Relaxed structures from a DFT study of Hf on C's site in Si2CN4 (Aea2)

They can include metastable forms and reference structures, such as a clean host or a free molecule. Learned potentials proposed many of the starting structures, and made any amorphous part.

A periodic cell (C23HfN96Si48), relaxed in r2SCAN:
168
Lattice="0 -13.9259 0 0 0 -14.5487 10.9346 -6.963 -7.2743" pbc="T T T"
N 10.667 -19.45 -21.309
N 10.245 -16.795 -21.11
Hf 10.931 -6.96 -20.143
Si 8.848 -9.699 -19.467
Si 7.608 -18.003 -19.392
Si 10.35 -16.67 -19.41
N 8.92 -7.914 -19.337
C 8.284 -6.855 -19.208
N 7.795 -5.776 -19.059
C 10.932 -13.925 -18.965
N 10.603 -15.082 -18.911
N 7.522 -10.474 -18.673
N 10.291 -10.191 -18.662
N 8.867 -17.131 -18.638
Si 8.693 -16.694 -16.974
Si 7.696 -11.01 -17.034
Si 10.46 -9.819 -16.99
Si 4.922 -9.745 -16.982
Si 5.965 -4.088 -16.978
C 8.197 -13.858 -16.855
N 8.099 -12.656 -16.924
N 10.903 -8.171 -16.831
C 10.932 -6.962 -16.812
C 5.437 -6.918 -16.768
N 5.591 -5.723 -16.779
N 8.295 -15.06 -16.747
N 5.293 -8.115 -16.709
N 6.178 -10.705 -16.261
N 7.484 -17.672 -16.227
N 10.206 -17.07 -16.216
N 3.413 -10.125 -16.237
N 8.932 -10.101 -16.239
N 4.764 -3.14 -16.205
Si 7.655 -18.075 -14.563
Si 6.021 -11.125 -14.597
Si 3.24 -9.826 -14.552
Si 8.753 -9.781 -14.554
Si 2.237 -4.227 -14.566
Si 4.933 -16.76 -14.525
Si 10.368 -16.733 -14.533
Si 0.389 -11.068 -14.532
N 5.702 -12.775 -14.409
N 2.84 -5.803 -14.408
N 10.729 -15.111 -14.256
C 5.518 -13.963 -14.334
C 10.932 -13.924 -14.285
N 8.377 -8.159 -14.281
C 2.845 -7.008 -14.342
C 8.224 -6.964 -14.34
N 8.08 -5.769 -14.35
N 5.34 -15.15 -14.198
N 2.879 -8.208 -14.22
N 0.26 -1.436 -14.034
N 6.138 -17.773 -13.799
N 8.854 -17.103 -13.795
N 1.995 -10.78 -13.84
N 7.526 -10.752 -13.822
N 4.766 -10.226 -13.824
N 10.266 -10.143 -13.807
N 0.686 -4.089 -13.835
N 3.408 -3.191 -13.789
Si 2.081 -11.188 -12.194
Si 8.7 -16.771 -12.112
N 2.009 -12.973 -12.063
Si 7.689 -11.128 -12.143
Si 4.9 -9.904 -12.145
Si 10.412 -9.784 -12.124
Si 6.019 -4.258 -12.127
Si 0.581 -4.216 -12.135
Si 3.323 -2.883 -12.117
C 2.645 -14.032 -11.934
C 8.179 -13.959 -11.897
N 8.067 -12.759 -11.918
N 10.755 -8.152 -11.868
C 5.417 -7.079 -11.898
C 10.932 -6.96 -11.892
N 5.696 -5.905 -11.899
N 8.285 -15.158 -11.82
N 3.135 -15.11 -11.783
N 5.13 -8.251 -11.842
N 0.327 -5.806 -11.641
N 7.518 -17.787 -11.369
N 10.226 -17.106 -11.385
N 6.166 -10.797 -11.392
N 0.639 -10.695 -11.387
N 3.408 -10.414 -11.399
N 8.9 -10.165 -11.379
N 2.064 -3.755 -11.363
N 4.804 -3.297 -11.365
Si 3.234 -9.877 -9.76
Si 7.684 -18.109 -9.679
Si 4.965 -16.798 -9.704
Si 10.381 -16.738 -9.707
Si 0.47 -11.067 -9.715
Si 6.008 -11.141 -9.709
Si 8.764 -9.803 -9.691
N 2.833 -8.231 -9.651
Si 2.236 -4.193 -9.699
N 0.026 -12.716 -9.557
C 2.732 -7.029 -9.581
N 5.34 -15.164 -9.505
N 10.719 -15.107 -9.466
C 5.492 -13.969 -9.494
C 10.932 -13.923 -9.493
N 2.631 -5.828 -9.47
N 5.635 -12.771 -9.436
N 8.381 -8.182 -9.432
C 8.225 -6.988 -9.436
N 8.043 -5.798 -9.392
N 8.87 -17.095 -8.951
N 1.998 -10.786 -8.965
N 7.517 -10.761 -8.963
N 4.752 -10.182 -8.987
N 3.446 -3.215 -8.953
N 6.167 -17.746 -8.931
N 10.27 -10.167 -8.95
N 0.723 -3.816 -8.942
Si 8.694 -16.659 -7.292
Si 2.176 -11.105 -7.279
Si 7.691 -11.06 -7.277
Si 4.909 -9.761 -7.322
Si 10.541 -9.818 -7.258
Si 0.562 -4.152 -7.258
Si 5.998 -4.126 -7.251
Si 3.275 -2.811 -7.29
N 2.852 -15.117 -7.077
N 8.089 -15.083 -7.132
C 2.706 -13.922 -7.066
C 8.084 -13.879 -7.067
N 5.228 -8.111 -7.135
C 5.413 -6.923 -7.06
N 2.551 -12.727 -7.006
N 0.201 -5.774 -6.979
N 8.049 -12.678 -6.945
N 5.591 -5.736 -6.924
N 6.165 -10.66 -6.55
N 8.935 -10.107 -6.565
N 7.522 -17.695 -6.515
N 0.663 -10.742 -6.532
N 3.404 -10.134 -6.549
N 2.076 -3.782 -6.521
N 4.793 -3.113 -6.525
Si 4.912 -16.629 -4.853
Si 6.03 -10.982 -4.871
Si 3.242 -9.757 -4.869
Si 0.518 -11.1 -4.849
Si 2.229 -4.114 -4.837
N 5.236 -14.982 -4.626
C 5.513 -13.807 -4.624
N 0.174 -12.732 -4.591
N 5.798 -12.634 -4.567
N 2.865 -8.126 -4.645
C 2.751 -6.926 -4.623
N 2.643 -5.727 -4.546
N 6.126 -17.59 -4.091
N 2.03 -10.72 -4.105
N 4.764 -10.089 -4.117
N 0.704 -3.777 -4.11
N 3.412 -3.098 -4.095
Si 2.166 -11.082 -2.418
Si 0.549 -4.146 -2.433
Si 3.247 -2.776 -2.405
C 2.705 -13.897 -2.163
N 2.548 -12.703 -2.159
N 0.21 -5.777 -2.192
N 2.887 -15.087 -2.12
N 0.66 -10.717 -1.675
N 2.06 -3.789 -1.677

A periodic cell (C23HfN96Si48, charge +2), relaxed in r2SCAN with forces of up to 0.10 eV/Å left:
168
Lattice="0 -13.9259 0 0 0 -14.5487 10.9346 -6.963 -7.2743" pbc="T T T"
N 10.261 -17.47 -21.087
Si 7.62 -18.126 -19.393
Si 10.411 -16.921 -19.448
N 10.83 -15.272 -19.364
Si 8.75 -9.836 -19.431
N 8.493 -8.178 -19.269
C 8.2 -7.01 -19.215
N 7.913 -5.841 -19.112
N 8.892 -17.191 -18.669
N 10.235 -10.267 -18.653
N 7.498 -10.716 -18.646
Si 8.726 -16.723 -17.015
Si 7.681 -11.061 -16.971
Si 10.408 -9.779 -17.004
Si 4.925 -9.734 -16.978
Si 5.96 -4.091 -16.959
N 8.379 -15.074 -16.856
N 10.835 -8.15 -16.884
C 8.216 -13.88 -16.794
N 8.05 -12.688 -16.679
N 5.188 -8.091 -16.67
C 5.375 -6.897 -16.695
N 5.543 -5.702 -16.65
N 7.475 -17.631 -16.225
N 10.229 -17.081 -16.238
N 6.165 -10.672 -16.225
N 3.425 -10.208 -16.219
N 8.892 -10.071 -16.231
N 4.735 -3.071 -16.224
Si 10.387 -16.689 -14.565
Si 4.839 -16.603 -14.559
Si 6.043 -11.002 -14.553
Si 8.754 -9.671 -14.556
Si 2.226 -4.278 -14.567
Si 7.619 -17.96 -14.545
Si 0.641 -11.393 -14.546
Si 3.268 -9.835 -14.55
N 10.743 -15.058 -14.332
N 4.672 -14.877 -14.327
Hf 2.051 -14.73 -14.273
C 10.908 -13.865 -14.305
C 5.255 -13.782 -14.344
N 1.022 -13.078 -14.325
N 5.718 -12.686 -14.311
N 2.801 -8.228 -14.302
N 8.41 -8.025 -14.334
C 2.788 -7.028 -14.305
C 8.123 -6.854 -14.311
N 2.788 -5.819 -14.246
N 7.823 -5.685 -14.232
N 0.353 -1.699 -14.129
N 6.114 -17.449 -13.795
N 8.878 -17.052 -13.793
N 7.533 -10.642 -13.798
N 4.787 -10.107 -13.793
N 10.252 -10.055 -13.79
N 0.681 -4.049 -13.79
N 3.282 -3.088 -13.821
N 2.105 -10.838 -13.748
Si 8.738 -16.712 -12.104
N 2.687 -15.06 -12.107
Si 7.671 -11.052 -12.129
Si 10.411 -9.756 -12.101
Si 4.953 -9.678 -12.123
Si 0.523 -4.295 -12.061
Si 5.957 -4.018 -12.142
Si 3.203 -2.826 -12.087
Si 2.255 -11.064 -12.04
C 0.063 -7.126 -11.961
C 5.42 -6.839 -11.978
N 5.493 -5.634 -11.987
C 8.211 -13.884 -11.892
N 7.994 -12.697 -11.906
N 5.331 -8.042 -11.93
N 8.42 -15.072 -11.825
C 2.751 -13.863 -11.785
N 10.83 -8.155 -11.767
N 0.248 -5.938 -11.798
N 2.775 -12.682 -11.619
N 7.474 -17.659 -11.383
N 10.237 -17.154 -11.364
N 6.156 -10.663 -11.382
N 8.89 -10.111 -11.362
N 3.431 -10.026 -11.362
N 4.735 -3.051 -11.374
N 0.707 -10.84 -11.348
N 2.025 -3.803 -11.346
Si 7.627 -18.123 -9.726
Si 10.43 -16.892 -9.673
Si 4.931 -16.688 -9.672
Si 0.528 -11.115 -9.653
Si 5.977 -11.067 -9.718
Si 8.736 -9.828 -9.672
Si 3.272 -9.714 -9.667
N 7.903 -5.86 -9.561
Si 2.204 -4.113 -9.644
C 0.022 -13.921 -9.483
C 5.446 -13.879 -9.471
N 5.545 -12.681 -9.501
C 8.196 -7.027 -9.457
N 5.33 -15.078 -9.396
N 2.889 -8.105 -9.366
C 2.751 -6.91 -9.393
N 2.616 -5.714 -9.359
N 10.88 -15.29 -9.344
N 0.16 -12.731 -9.317
N 8.489 -8.191 -9.3
N 6.129 -17.705 -8.958
N 8.905 -17.25 -8.95
N 7.494 -10.789 -8.954
N 2.056 -10.713 -8.954
N 10.227 -10.339 -8.959
N 4.792 -10.086 -8.945
N 0.676 -3.763 -8.936
N 3.403 -3.094 -8.943
Si 8.775 -16.904 -7.276
Si 7.625 -11.239 -7.294
Si 2.211 -11.048 -7.273
Si 10.382 -10.038 -7.293
Si 4.964 -9.762 -7.264
Si 0.515 -4.094 -7.254
Si 5.954 -4.139 -7.275
Si 3.253 -2.748 -7.259
C 8.26 -14.065 -7.065
N 7.953 -12.894 -7.08
N 8.578 -15.232 -7.003
N 2.889 -15.054 -6.983
C 2.739 -13.858 -7.01
N 2.591 -12.663 -6.975
N 5.409 -8.161 -6.952
C 5.463 -6.957 -7.025
N 5.516 -5.752 -7.035
N 0.135 -5.709 -6.945
N 7.482 -17.765 -6.525
N 6.141 -10.796 -6.527
N 0.681 -10.688 -6.547
N 8.878 -10.296 -6.54
N 3.427 -10.07 -6.537
N 2.039 -3.729 -6.527
N 4.768 -3.13 -6.515
Si 0.533 -11.093 -4.888
Si 3.267 -9.711 -4.869
Si 2.204 -4.11 -4.867
Si 4.924 -16.694 -4.839
Si 5.984 -11.084 -4.837
N 0.24 -12.738 -4.654
C 0.056 -13.927 -4.608
C 5.452 -13.886 -4.559
N 2.879 -8.097 -4.584
C 2.779 -6.898 -4.618
N 2.688 -5.696 -4.583
N 5.29 -15.08 -4.52
N 5.603 -12.694 -4.512
N 6.12 -17.691 -4.089
N 2.038 -10.681 -4.134
N 4.775 -10.085 -4.104
N 0.676 -3.827 -4.113
N 3.377 -3.082 -4.094
N 2.774 -12.791 -2.52
Si 2.232 -11.125 -2.505
Si 0.527 -4.289 -2.468
Si 3.193 -2.838 -2.42
C 2.715 -13.957 -2.304
C 0.085 -7.133 -2.183
N 0.246 -5.936 -2.232
N 2.635 -15.144 -1.912
N 0.719 -10.966 -1.686
N 2.039 -3.89 -1.681

A periodic cell (C23HfN96Si48, charge -2), relaxed in r2SCAN with forces of up to 0.11 eV/Å left:
168
Lattice="0 -13.9259 0 0 0 -14.5487 10.9346 -6.963 -7.2743" pbc="T T T"
N 10.269 -17.038 -21.084
N 9.538 -8.503 -20.86
Si 8.841 -9.635 -19.592
Si 7.694 -18.111 -19.405
Si 10.398 -16.709 -19.415
N 8.137 -5.858 -19.442
N 10.715 -15.083 -19.072
C 8.183 -6.979 -18.883
N 7.512 -10.589 -18.709
N 6.177 -17.739 -18.649
N 8.89 -17.134 -18.642
N 10.253 -10.154 -18.632
N 8.319 -8.114 -18.547
Si 7.688 -11.014 -17.068
Si 8.723 -16.703 -16.98
Si 4.929 -9.77 -17.01
Si 10.417 -9.778 -16.987
Si 6.007 -4.129 -16.962
N 8.05 -12.677 -16.861
N 8.334 -15.074 -16.761
C 8.195 -13.872 -16.838
N 5.271 -8.132 -16.757
C 5.479 -6.949 -16.753
N 10.852 -8.161 -16.665
C 10.924 -6.959 -16.737
N 5.695 -5.763 -16.697
N 6.17 -10.708 -16.264
N 3.42 -10.106 -16.251
N 7.513 -17.672 -16.211
N 10.233 -17.066 -16.219
N 8.911 -10.135 -16.223
N 4.782 -3.18 -16.207
Si 0.486 -11.188 -14.584
Si 5.995 -11.089 -14.596
Si 3.232 -9.754 -14.573
Si 8.738 -9.797 -14.558
Si 7.672 -18.072 -14.541
Si 4.954 -16.749 -14.524
Si 10.379 -16.732 -14.535
Si 2.165 -4.065 -14.544
C 5.479 -13.924 -14.351
N 0.018 -12.752 -14.415
N 5.611 -12.726 -14.373
N 5.351 -15.122 -14.276
N 10.735 -15.103 -14.261
N 8.36 -8.168 -14.282
N 2.883 -8.11 -14.319
C 8.203 -6.975 -14.329
C 2.694 -6.915 -14.349
N 8.043 -5.779 -14.33
N 2.506 -5.722 -14.332
N 6.17 -17.721 -13.766
N 8.878 -17.114 -13.772
N 7.51 -10.765 -13.827
N 2.027 -10.735 -13.833
N 4.766 -10.13 -13.843
N 10.253 -10.148 -13.803
N 0.688 -3.633 -13.793
N 3.443 -3.173 -13.779
Si 2.159 -11.121 -12.172
Si 4.904 -9.801 -12.161
Si 8.698 -16.791 -12.079
Si 7.663 -11.128 -12.146
Si 10.379 -9.767 -12.125
Si 6.024 -4.193 -12.084
Si 0.541 -4.093 -12.138
Si 3.303 -2.814 -12.1
C 8.097 -13.985 -11.901
C 2.724 -13.931 -11.889
N 2.49 -12.751 -11.883
N 7.967 -12.787 -11.927
N 5.197 -8.172 -11.87
N 10.727 -8.123 -11.927
C 5.41 -6.989 -11.888
C 0.008 -6.936 -11.905
C 10.877 -6.929 -11.899
N 0.254 -5.758 -11.944
N 5.57 -5.795 -11.866
N 8.203 -15.188 -11.826
N 2.976 -15.11 -11.815
N 10.248 -17.038 -11.374
N 0.673 -10.717 -11.38
N 6.143 -10.737 -11.425
N 3.399 -10.189 -11.404
N 8.896 -10.209 -11.384
N 2.074 -3.774 -11.366
N 4.824 -3.184 -11.351
N 7.561 -17.864 -11.329
N 8.148 -8.043 -9.854
Si 5.97 -11.107 -9.755
Si 4.986 -16.764 -9.672
Si 10.39 -16.664 -9.691
Si 0.493 -11.099 -9.716
Si 3.227 -9.808 -9.738
Si 8.643 -9.659 -9.734
Si 2.223 -4.147 -9.696
Si 7.738 -18.241 -9.61
N 5.492 -12.735 -9.629
N 10.697 -15.003 -9.476
C 5.429 -13.934 -9.525
C 10.859 -13.806 -9.451
N 0.058 -12.715 -9.463
N 2.814 -8.183 -9.488
C 2.712 -6.98 -9.494
N 5.354 -15.134 -9.376
N 2.605 -5.779 -9.437
N 8.876 -17.06 -8.957
N 2.015 -10.773 -8.964
N 7.474 -10.761 -8.989
N 4.742 -10.151 -8.99
C 8.485 -7.147 -8.972
N 6.178 -17.767 -8.937
N 10.185 -9.98 -8.918
N 8.197 -5.812 -8.927
N 0.71 -3.788 -8.943
N 3.453 -3.195 -8.933
N 7.4 -13.011 -7.401
Si 8.753 -16.744 -7.274
Si 7.567 -11.312 -7.343
Si 2.171 -11.109 -7.285
Si 4.909 -9.8 -7.316
Si 6.011 -4.177 -7.269
Si 0.555 -4.13 -7.268
Si 3.298 -2.819 -7.261
C 7.88 -14.084 -7.153
Si 10.135 -9.871 -7.177
N 5.266 -8.165 -7.051
N 2.947 -15.112 -6.998
C 2.736 -13.926 -7.032
N 2.525 -12.739 -7.004
C 0.002 -6.951 -7.019
C 5.423 -6.972 -7.033
Hf 9.202 -6.508 -7.019
N 0.204 -5.763 -6.988
N 8.313 -15.175 -6.858
N 5.58 -5.779 -6.932
N 6.109 -10.752 -6.563
N 3.386 -10.127 -6.561
N 7.56 -17.795 -6.544
N 0.664 -10.74 -6.529
N 2.064 -3.764 -6.498
N 4.818 -3.174 -6.512
N 8.903 -10.856 -6.448
Si 6.032 -11.049 -4.875
Si 3.25 -9.762 -4.884
Si 4.971 -16.724 -4.839
Si 0.506 -11.079 -4.841
Si 2.2 -4.101 -4.808
N 5.366 -15.1 -4.575
C 5.528 -13.899 -4.607
N 0.108 -12.696 -4.564
N 5.697 -12.706 -4.579
N 2.889 -8.121 -4.649
C 2.717 -6.928 -4.613
N 2.545 -5.736 -4.523
N 2.031 -10.71 -4.125
N 4.758 -10.13 -4.135
N 0.692 -3.705 -4.067
N 3.45 -3.148 -4.087
Si 2.178 -11.05 -2.439
Si 0.468 -4.009 -2.373
Si 3.272 -2.768 -2.412
N 2.962 -15.058 -2.163
C 2.748 -13.869 -2.203
N 2.566 -12.68 -2.204
N 0.078 -5.646 -2.103
N 0.699 -10.634 -1.692
N 2.024 -3.696 -1.67

A periodic cell (C23HfN96Si48, charge -4), relaxed in r2SCAN with forces of up to 0.10 eV/Å left:
168
Lattice="0 -13.9259 0 0 0 -14.5487 10.9346 -6.963 -7.2743" pbc="T T T"
N 10.899 -19.485 -21.554
N 10.223 -16.847 -21.092
Si 8.775 -9.867 -19.457
Si 7.654 -18.167 -19.398
Si 10.355 -16.701 -19.401
N 8.387 -8.237 -19.22
C 8.195 -7.05 -19.193
N 7.953 -5.872 -19.076
C 10.932 -13.934 -18.959
N 10.538 -15.073 -18.943
N 8.856 -17.182 -18.652
N 7.515 -10.777 -18.655
N 10.254 -10.266 -18.663
Si 8.699 -16.796 -16.989
Si 7.676 -11.133 -16.985
Si 4.937 -9.799 -16.977
Si 10.414 -9.799 -17.023
Si 5.95 -4.149 -16.97
C 8.171 -13.969 -16.751
N 5.41 -8.182 -16.76
N 10.721 -8.148 -16.81
C 5.489 -6.979 -16.756
C 10.926 -6.957 -16.816
N 8.288 -15.168 -16.721
N 8.058 -12.766 -16.718
N 5.583 -5.779 -16.694
N 7.486 -17.756 -16.226
N 10.215 -17.13 -16.229
N 6.168 -10.763 -16.226
N 8.908 -10.174 -16.236
N 3.431 -10.079 -16.235
N 4.772 -3.155 -16.234
Si 10.366 -16.754 -14.562
Si 4.9 -16.708 -14.565
Si 8.747 -9.794 -14.566
Si 3.261 -9.726 -14.561
Si 2.257 -4.122 -14.571
Si 7.618 -18.078 -14.547
Si 5.993 -11.097 -14.546
Si 0.475 -11.015 -14.549
C 2.971 -6.868 -14.399
N 2.971 -5.664 -14.448
N 5.388 -15.108 -14.313
N 10.696 -15.102 -14.323
Hf 1.259 -13.972 -14.298
C 5.505 -13.912 -14.31
C 10.917 -13.916 -14.348
N 8.389 -8.158 -14.334
N 3.02 -8.068 -14.299
C 8.184 -6.97 -14.323
N 7.978 -5.784 -14.254
N 5.679 -12.72 -14.243
N 0.06 -1.516 -14.067
N 6.112 -17.703 -13.804
N 8.855 -17.122 -13.81
N 7.523 -10.735 -13.801
N 2.018 -10.582 -13.795
N 4.789 -10.117 -13.81
N 10.255 -10.146 -13.799
N 0.698 -4.154 -13.83
N 3.384 -3.054 -13.805
C 2.531 -13.854 -12.35
Si 2.193 -11.13 -12.154
Si 8.69 -16.757 -12.134
Si 7.662 -11.095 -12.121
Si 4.913 -9.763 -12.133
Si 10.408 -9.777 -12.115
Si 0.612 -4.224 -12.124
Si 5.939 -4.112 -12.126
Si 3.231 -2.587 -12.114
C 10.911 -20.868 -11.895
N 8.254 -15.13 -11.941
C 8.147 -13.93 -11.921
N 8.043 -12.728 -11.852
N 5.385 -8.147 -11.88
N 10.743 -8.138 -11.884
C 5.462 -6.943 -11.9
N 5.549 -5.741 -11.86
N 2.999 -14.937 -11.71
N 2.625 -12.667 -11.731
N 0.383 -5.83 -11.604
N 7.486 -17.738 -11.389
N 10.211 -17.067 -11.388
N 6.142 -10.735 -11.388
N 0.676 -10.648 -11.382
N 8.891 -10.147 -11.371
N 3.397 -10.049 -11.389
N 2.08 -3.713 -11.381
N 4.77 -3.116 -11.383
Si 7.643 -18.125 -9.711
Si 4.943 -16.705 -9.715
Si 10.353 -16.7 -9.697
Si 0.531 -11.094 -9.746
Si 5.962 -11.107 -9.72
Si 8.76 -9.843 -9.668
Si 3.245 -9.748 -9.719
Si 2.234 -4.082 -9.723
N 10.41 -15.008 -9.502
C 5.475 -13.925 -9.455
C 10.896 -13.904 -9.529
N 0.158 -12.728 -9.461
N 5.573 -12.725 -9.464
C 8.206 -7.023 -9.462
N 7.928 -5.85 -9.504
N 5.421 -15.125 -9.353
N 8.444 -8.202 -9.398
N 2.92 -8.105 -9.4
C 2.772 -6.907 -9.443
N 2.635 -5.708 -9.411
N 6.13 -17.742 -8.965
N 8.859 -17.179 -8.957
N 7.477 -10.769 -8.964
N 4.755 -10.135 -8.952
N 0.714 -3.748 -8.951
N 2.01 -10.678 -8.941
N 10.225 -10.319 -8.94
N 3.437 -3.129 -8.941
Si 8.688 -16.791 -7.283
Si 7.637 -11.183 -7.297
Si 2.169 -11.076 -7.281
Si 4.92 -9.809 -7.271
Si 5.988 -4.175 -7.289
Si 0.556 -4.123 -7.285
Si 3.29 -2.791 -7.271
Si 10.479 -9.929 -7.234
N 8.028 -15.236 -7.118
C 7.983 -14.035 -7.133
N 7.898 -12.833 -7.099
N 2.949 -15.085 -6.98
C 2.734 -13.9 -7.045
N 2.517 -12.715 -7.047
N 5.324 -8.191 -6.996
C 5.44 -6.992 -7.046
N 0.199 -5.766 -7.043
N 5.547 -5.792 -7.036
N 7.512 -17.824 -6.529
N 6.129 -10.788 -6.531
N 0.663 -10.715 -6.513
N 8.899 -10.337 -6.539
N 3.402 -10.139 -6.516
N 2.057 -3.75 -6.53
N 4.791 -3.195 -6.53
Si 4.953 -16.754 -4.852
Si 0.521 -11.075 -4.824
Si 5.993 -11.131 -4.846
Si 3.249 -9.798 -4.825
Si 2.232 -4.108 -4.848
N 5.453 -15.15 -4.686
N 2.599 -5.754 -4.655
C 5.511 -13.949 -4.634
N 0.111 -12.708 -4.61
N 5.618 -12.75 -4.559
N 2.926 -8.143 -4.592
C 2.761 -6.949 -4.644
N 6.139 -17.762 -4.105
N 2.023 -10.729 -4.083
N 4.783 -10.149 -4.11
N 0.703 -3.775 -4.115
N 3.44 -3.151 -4.109
N 3.096 -14.92 -2.393
Si 2.196 -11.153 -2.357
Si 0.596 -4.152 -2.427
Si 3.255 -2.624 -2.432
N 0.439 -5.834 -2.246
N 2.591 -12.697 -2.062
C 2.423 -13.981 -1.733
N 0.711 -10.52 -1.68
N 2.064 -3.693 -1.684

A periodic cell (C23HfN96Si48, charge -3, atomic moments summing to 0.6 μB), relaxed in r2SCAN:
168
Lattice="0 -13.9259 0 0 0 -14.5487 10.9346 -6.963 -7.2743" pbc="T T T"
N 10.271 -17.061 -21.082
N 9.781 -8.488 -20.83
Si 8.858 -9.55 -19.585
N 8.151 -5.936 -19.64
Si 7.714 -18.206 -19.444
Si 10.389 -16.747 -19.412
N 10.704 -15.117 -19.058
N 6.184 -17.803 -18.656
N 7.53 -10.67 -18.7
N 8.259 -8.153 -18.652
C 8.119 -6.916 -18.707
N 8.891 -17.193 -18.644
N 10.26 -10.167 -18.63
Si 7.691 -11.054 -17.064
Si 8.714 -16.75 -16.996
Si 4.95 -9.784 -17.004
Si 10.403 -9.79 -16.99
Si 6.008 -4.167 -16.967
N 8.325 -15.119 -16.773
C 8.181 -13.915 -16.817
N 8.029 -12.721 -16.798
N 10.824 -8.173 -16.651
N 5.29 -8.149 -16.744
C 5.463 -6.96 -16.719
C 10.921 -6.974 -16.732
N 5.602 -5.765 -16.615
N 7.512 -17.713 -16.208
N 10.228 -17.093 -16.223
N 6.177 -10.73 -16.247
N 8.916 -10.179 -16.21
N 3.436 -10.124 -16.247
N 4.801 -3.167 -16.22
Si 0.499 -11.202 -14.579
Si 6.007 -11.097 -14.581
Si 3.249 -9.769 -14.572
Si 8.744 -9.813 -14.556
Si 7.673 -18.09 -14.537
Si 4.96 -16.753 -14.533
Si 10.377 -16.745 -14.545
Si 2.186 -4.094 -14.547
N 0.1 -12.769 -14.415
C 2.737 -6.93 -14.356
N 5.344 -15.125 -14.271
N 10.738 -15.112 -14.279
C 5.479 -13.927 -14.331
N 5.617 -12.729 -14.333
N 8.363 -8.182 -14.291
N 2.904 -8.126 -14.325
C 8.204 -6.989 -14.323
N 8.043 -5.793 -14.296
N 2.576 -5.735 -14.337
N 6.173 -17.719 -13.767
N 8.879 -17.122 -13.775
N 7.52 -10.774 -13.81
N 2.041 -10.727 -13.825
N 10.258 -10.157 -13.792
N 4.781 -10.133 -13.833
N 0.7 -3.721 -13.797
N 3.447 -3.176 -13.786
Si 2.171 -11.124 -12.169
Si 4.912 -9.792 -12.153
Si 8.703 -16.796 -12.081
Si 7.672 -11.121 -12.127
Si 10.387 -9.772 -12.116
Si 6.032 -4.18 -12.084
Si 0.535 -4.125 -12.129
Si 3.296 -2.823 -12.107
C 8.11 -13.979 -11.891
C 2.729 -13.937 -11.896
N 7.971 -12.781 -11.892
N 2.542 -12.748 -11.881
N 5.199 -8.16 -11.866
N 10.752 -8.13 -11.92
C 0 -6.97 -11.883
C 5.412 -6.977 -11.886
C 10.893 -6.936 -11.898
N 0.249 -5.791 -11.911
N 5.57 -5.782 -11.869
N 8.228 -15.182 -11.844
N 2.943 -15.123 -11.829
N 10.253 -17.052 -11.377
N 0.685 -10.736 -11.377
N 6.148 -10.73 -11.415
N 3.407 -10.18 -11.398
N 8.903 -10.198 -11.371
N 2.078 -3.794 -11.368
N 4.824 -3.172 -11.361
N 7.563 -17.854 -11.325
N 8.17 -8.026 -9.832
Si 4.987 -16.753 -9.681
Si 10.399 -16.676 -9.692
Si 0.501 -11.114 -9.713
Si 5.975 -11.088 -9.742
Si 3.232 -9.803 -9.731
Si 8.66 -9.639 -9.718
Si 2.226 -4.141 -9.692
Si 7.745 -18.249 -9.598
N 5.492 -12.716 -9.608
N 10.718 -15.014 -9.499
C 5.427 -13.917 -9.521
C 10.877 -13.818 -9.459
N 0.104 -12.733 -9.453
N 2.818 -8.176 -9.486
C 2.716 -6.974 -9.485
N 5.345 -15.118 -9.393
N 2.605 -5.774 -9.42
N 6.178 -17.748 -8.951
N 8.886 -17.056 -8.963
N 2.021 -10.767 -8.96
N 7.479 -10.746 -8.987
N 4.747 -10.132 -8.979
N 10.207 -9.995 -8.915
C 8.464 -7.137 -8.912
N 8.191 -5.805 -8.905
N 0.714 -3.786 -8.941
N 3.452 -3.178 -8.936
N 7.436 -12.975 -7.369
Si 8.76 -16.737 -7.275
Si 7.564 -11.273 -7.335
Si 2.177 -11.098 -7.282
Si 4.915 -9.775 -7.301
Si 6.018 -4.151 -7.28
Si 0.556 -4.133 -7.268
Si 3.295 -2.814 -7.259
C 7.946 -14.045 -7.161
Si 10.197 -9.868 -7.17
N 2.92 -15.108 -7.002
C 2.736 -13.917 -7.032
N 2.551 -12.726 -7.001
N 5.267 -8.142 -7.035
C 0.001 -6.959 -7.032
C 5.417 -6.946 -7.042
N 0.2 -5.77 -6.997
N 5.542 -5.748 -6.98
N 8.423 -15.125 -6.912
Hf 9.302 -6.611 -6.939
N 6.1 -10.747 -6.556
N 3.387 -10.114 -6.554
N 7.522 -17.698 -6.536
N 0.666 -10.742 -6.53
N 8.878 -10.743 -6.464
N 2.065 -3.767 -6.5
N 4.811 -3.162 -6.519
Si 6.049 -11.073 -4.867
Si 3.266 -9.77 -4.872
Si 4.998 -16.759 -4.838
Si 0.515 -11.082 -4.843
Si 2.211 -4.107 -4.812
N 5.407 -15.139 -4.553
C 5.532 -13.931 -4.61
N 0.119 -12.702 -4.576
N 5.657 -12.733 -4.607
N 2.901 -8.132 -4.612
C 2.73 -6.938 -4.604
N 2.554 -5.745 -4.541
N 2.039 -10.718 -4.124
N 4.771 -10.146 -4.127
N 0.702 -3.718 -4.068
N 3.462 -3.16 -4.089
Si 2.187 -11.058 -2.437
Si 0.483 -4.021 -2.373
Si 3.283 -2.778 -2.416
N 2.943 -15.071 -2.167
C 2.748 -13.88 -2.211
N 2.585 -12.688 -2.22
N 0.099 -5.658 -2.102
N 0.711 -10.638 -1.692
N 2.042 -3.715 -1.671
